Q: What does HSEsol give for B₂PSb (R3m) (+4.5% biaxial strain in the (0001) plane, other dimensions held)?
A: The theoretical minimum direct band gap is 1.493 eV.

Q: What does DFT-r2SCAN give for CaSn₂Se₃ (Immm) (+1.5% shear strain between [001] and [010]) (remark: doubtful: the cell may not be fully relaxed)?
A: The E_strain is 0.349 meV per atom and the shear stress component is 0.283 GPa.

Task: estimate the DFT-PBEsol result for MgAs₂ (Pna2₁).
Answer: maximum phonon frequency at Γ (simulation cell) 307.8 cm⁻¹

Q: What does rSCAN give for TiOs₂Ge (Fm-3m)?
A: The E_form is -0.47 eV per atom.

Q: What does DFT (LDA) give for WMoNi2 (Pm) (remark: doubtful)?
A: The Fermi-surface average of vF is 3.187 10⁵ m/s.

Q: What does rev-vdW-DF2 give for 2H-WSe₂ (P6₃/mmc)?
A: The atomic volume is 20.6 Å³ per atom.
Experiment gives it a volume of 20.15 Å³/atom (diffraction).

Q: What does DFT-PBEsol give for TiCuGa₂ (P4/mmm)?
A: The Debye temperature derived from elastic moduli is 437.7 K.

Task: estimate the DFT-PBEsol result for CuAlSe₂ (P4₂/m) (+2.25% biaxial strain in the (001) plane, other dimensions held).
Answer: wavenumber of the lowest-lying optical phonon at the Brillouin zone centre (negative if imaginary) 42.04 cm⁻¹

Task: estimate the PET-OMAD-S (machine-learned potential) result for TiFeCoAl (F-43m).
Answer: shear modulus (VRH average) 123.1 GPa, Hill Young's modulus EH 303.9 GPa, elastic modulus C11 364.7 GPa, elastic modulus C12 104.2 GPa, elastic modulus C44 118.5 GPa and VRH Poisson's ratio 0.235

Task: estimate the DFT-HSE06 result for ScGaAl₂N₄ (Cmmm) (-1.5% uniaxial strain along [100]).
Answer: theoretical bandgap energy 3.50 eV

Task: estimate the PET-MAD-S 1.6 (machine-learned potential) result for Ir₅Pt (Cmmm) (+2% biaxial strain in the (001) plane).
Answer: wavenumber of the lowest-lying optical phonon at the Brillouin zone centre (negative if imaginary) 75.24 cm⁻¹

Q: What does DFT-r2SCAN give for Sr3PdAs4 (Immm) (+2.4% biaxial strain in the (001) plane)?
A: The wavenumber of the lowest-lying optical phonon at the Brillouin zone centre (negative if imaginary) is 47.95 cm⁻¹.

Task: estimate the DFT (LDA) result for In₂GeTe (I-42d).
Answer: E_form -0.10 eV per atom

Q: What does DFT-r2SCAN give for Y3LuGaB3 (Cm)?
A: The ρ is 6.151 g/cm3, the mean distance to the closest neighbouring atom is 2.314 Å, the unit-cell edge length a is 7.957 Å, the b-axis lattice constant is 7.069 Å, the c-axis lattice parameter is 5.587 Å and the β angle of the conventional unit cell is 110.9 deg.

Q: What does DFT-r2SCAN give for CaNiAg4 (P-6m2)?
A: The ρ0λ along c is 11.87 10⁻¹⁶ Ω m².

Q: What does DFT-r2SCAN give for Ta₂SiP₃ (P-4m2) (on the lattice of Hf2SiP3)?
A: The electrical resistivity at 300 K is 45.4 micro-ohm cm.

Q: What does DFT-PBEsol give for Ba₂Al₃GaO₈ (P1)?
A: The static k value is 12.1.

Task: estimate the DFT (LDA) result for CdHgSeTe (P-6m2).
Answer: theoretical bandgap energy 0.00 eV

Task: estimate the DFT-HSE06 result for Mo2C (P-31m).
Answer: density of states within about 0.2 eV of the Fermi energy 0.490 states/eV per atom

Task: estimate the DFT-PBEsol result for LuYRu₂Si₂ (P4mm).
Answer: electrical resistivity at 300 K 39.8 micro-ohm cm

Q: What does DFT-r2SCAN give for B₃N₂As (P3m1) (at 4 GPa)?
A: The atomic volume is 8.2 Å³ per atom.

Task: estimate the DFT-r2SCAN result for Ta₂Ir (I4/mmm) (on the lattice of Zr2Ir).
Answer: wavenumber of the lowest-lying optical phonon at the Brillouin zone centre (negative if imaginary) 34.94 cm⁻¹

Task: estimate the BLYP result for SrGa3Si (I4mm) (remark: doubtful).
Answer: density of states within about 0.2 eV of the Fermi energy 0.271 states/eV per atom

Q: What does DFT-PBEsol give for InAl₃N₃As (Pm) (at 4 GPa)?
A: The density of states within about 0.2 eV of the Fermi energy is 0.072 states/eV per atom.

Q: What does DFT-PBEsol give for PdPt₃ (I4/mmm)?
A: The electrical resistivity at 300 K is 11.0 micro-ohm cm.

Q: What does DFT-HSE06 give for Rh₃Co₂ (I4/mmm)?
A: The density of states within about 0.4 eV of the Fermi energy is 0.534 states/eV per atom, the spin polarization near the Fermi level is -52.98 % and the max. atomic spin moment ms is 2.341 Bohr magnetons.

Task: estimate the SCAN+rVV10 result for YScAuAg (P4mm).
Answer: density of states within about 0.2 eV of the Fermi energy 0.609 states/eV per atom and Fermi-surface average of vF 5.305 10⁵ m/s

Task: estimate the DFT-PBEsol result for MoAlB₄ (P6/mmm).
Answer: bulk elastic modulus 240 GPa

Task: estimate the PET-OMat-S+D3(BJ) (machine-learned potential) result for Mg₂SnSiN₄ (I-42m) (-3% uniaxial strain along [100]).
Answer: atomic volume 12.0 Å³ per atom

Task: estimate the SevenNet-0 (machine-learned potential) result for Pd₅Ag₂Cu (I4/mmm).
Answer: wavenumber of the lowest-lying optical phonon at the Brillouin zone centre (negative if imaginary) 45.73 cm⁻¹

Task: estimate the HISS+SOC result for TiRu₂ (Fd-3m).
Answer: wavenumber of the lowest-lying optical phonon at the Brillouin zone centre (negative if imaginary) -116.0 cm⁻¹

Q: What does DFT-PBEsol give for InAg (P63/mmc)?
A: The wavenumber of the lowest-lying optical phonon at the Brillouin zone centre (negative if imaginary) is 93.18 cm⁻¹.